Task: estimate the r2SCAN meta-GGA result for KNa₇Ba₄Mg₄P₈O₃₂ (P1, no. 1).
Answer: calculated density 3.88 g/cm³, signed distance to the hull of all other phases (positive above) 3 meV/atom and cohesive energy per atom 5.33 eV atom⁻¹

Task: estimate the r2SCAN meta-GGA result for Ag₂CuPt₃ (R-3m, no. 166).
Answer: bulk modulus 190 GPa

Task: estimate the r2SCAN meta-GGA result for InVCo₂ (Fm-3m, no. 225).
Answer: max. atomic moment 1.23 μB, magnetization 0.44 T, abs(P(EF)) 87 % and energy of the lowest non-ferromagnetic order relative to the ferromagnetic state 11 meV per magnetic atom

Q: What does RPBE give for Mg6Ni16P7 (Fm-3m) (remark: +0.88 eV on another face)?
A: The ΔE(*O) − ΔE(*CO) (GGA-RPBE) is 0.63 eV.

Task: estimate the r2SCAN meta-GGA result for La2Lu3YMoSb2 (Pmm2).
Answer: E_form -0.47 eV atom⁻¹

Q: What does r2SCAN+U give for mercury(II) molybdate (P2/c, no. 13)?
A: The calculated density is 7.66 g/cm³ and the signed distance to the hull of all other phases (positive above) is 39 meV/atom.

Q: What does r2SCAN meta-GGA give for AlMn₄V₃ (Im-3m, no. 229)?
A: The max. atomic moment is 2.95 μB, the magnetization is 0.43 T and the abs(P(EF)) is 91 %.

Q: What does r2SCAN+rVV10 give for HgBe₄Ta₂Hf₁₀Si₈Te₄ (P2/m, no. 10)?
A: The calculated density is 9.42 g/cm³, the signed distance to the hull of all other phases (positive above) is 58 meV/atom, the cohesive energy per atom is 5.85 eV atom⁻¹ and the total DOS at the Fermi energy is 0.31 per eV per atom.

Q: What does DFT (PBEsol) give for Ti2PbB2 (P-6m2)?
A: The shear elastic modulus is 114 GPa and the elastic modulus is 274 GPa.

Q: What does r2SCAN+rVV10 give for the (0001) surface of Cu2Ti8Se16I (R3m)?
A: The surface formation energy is 0.10 J m-2.

Q: What does r2SCAN+rVV10 give for the (111) surface of Tl6HgTcP8O16F16 (C2/m) (remark: perhaps lowered by a distortion)?
A: The surface formation energy is 0.24 J m-2.

Task: estimate the r2SCAN meta-GGA result for Al₁₅ScGd₁₆O₄₇ (P1, no. 1).
Answer: bulk modulus 197 GPa

Task: estimate the r2SCAN+rVV10 result for HfCu₂I₆ (Pc, no. 7).
Answer: computed direct gap Eg^dir 1.82 eV

Task: estimate the r2SCAN meta-GGA result for Ga₁₆CdY₇ (Amm2, no. 38).
Answer: atomic volume 20.9 Å^3/atom

Q: What does r2SCAN meta-GGA give for AlGaMgO₄ (P4₁22, no. 91)?
A: The calculated density is 4.55 g/cm³, the signed distance to the hull of all other phases (positive above) is -16 meV/atom and the cohesive energy per atom is 5.63 eV atom⁻¹.

Q: What does r2SCAN meta-GGA give for NbSbO5 (Cc)?
A: The E_form is -2.17 eV atom⁻¹.

Task: estimate the r2SCAN+rVV10 result for Bi₂Rh (P-1, no. 2).
Answer: atomic volume 25.4 Å^3/atom
As measured, Bi2Rh (P21/c) has a volume of 24.14 Å³/atom (diffraction).

Task: estimate the r2SCAN meta-GGA result for a magnesium sulfide(100) slab (Pnma, no. 62).
Answer: surface formation energy 0.58 J m-2

Task: estimate the r2SCAN+DMFT at 600 K with a fixed double counting, paramagnetic result for Fe6CuAlC (F-43m) (double counting: fixed, kelvin: 600).
Answer: DMFT gap in the paramagnetic phase 0.0 eV

Q: What does derived from the study of a defect (r2SCAN, against HSE06's band edges), and from the study of self-trapping (r2SCAN, with the carrier's self-interaction removed) give for GeSiO₄ (P3₁21, no. 152)?
A: The ΔE for replacing h⁺ with H⁺ is -1.45 eV.

Q: What does r2SCAN meta-GGA give for GaAuHf (P-6m2, no. 187)?
A: The magnetic moment is 0.00 μB/atom.

Q: What does DFT (PBEsol) give for a Ga₃BeTa₂Zr₃(10-10) slab (P6₃/mcm, no. 193)?
A: The surface formation energy is 2.02 J m-2.

Q: What does r2SCAN meta-GGA give for InY₃N (Pm-3m, no. 221)?
A: The shear elastic modulus is 70 GPa and the elastic modulus is 167 GPa.

Q: What does HSE06 hybrid DFT give for RuMgSi (Fdd2, no. 43)?
A: The computed band gap is 0.70 eV.

Task: estimate the r2SCAN+rVV10 result for HfGe₇Si₄Se₂₄ (P1, no. 1).
Answer: magnetic moment 0.00 μB/atom

Q: What does r2SCAN meta-GGA give for InRbO₂ (Pna2₁, no. 33)?
A: The atomic volume is 19.5 Å^3/atom.

Q: What does r2SCAN meta-GGA give for GaSc₂AuAg₂O₆ (P-3m1, no. 164)?
A: The magnetic moment is 0.00 μB/atom.

Task: estimate the the study of a defect (r2SCAN+rVV10, against HSE06's band edges) result for Na at the Mg position in Cd₃Mg₃Cs₄Te₈ (I222, no. 23).
Answer: defect formation energy (DFE) with EF at the center of the band gap, under defect-favoring growth conditions 0.10 eV

Task: estimate the r2SCAN meta-GGA result for MgPtO₄H₂ (P4₂/m, no. 84).
Answer: magnetic moment 0.00 μB/atom

Q: What does r2SCAN meta-GGA give for IrOsNbMg (F-43m, no. 216)?
A: The calculated density is 13.52 g/cm³, the signed distance to the hull of all other phases (positive above) is -16 meV/atom, the cohesive energy per atom is 6.29 eV atom⁻¹ and the total DOS at the Fermi energy is 0.02 per eV per atom.

Task: estimate the r2SCAN meta-GGA result for TaZr₂CN₂ (I4/mmm, no. 139).
Answer: E_form -1.48 eV atom⁻¹

Task: estimate the r2SCAN meta-GGA result for Zr₃CdCeN₆ (Cmc2₁, no. 36).
Answer: atomic volume 13.1 Å^3/atom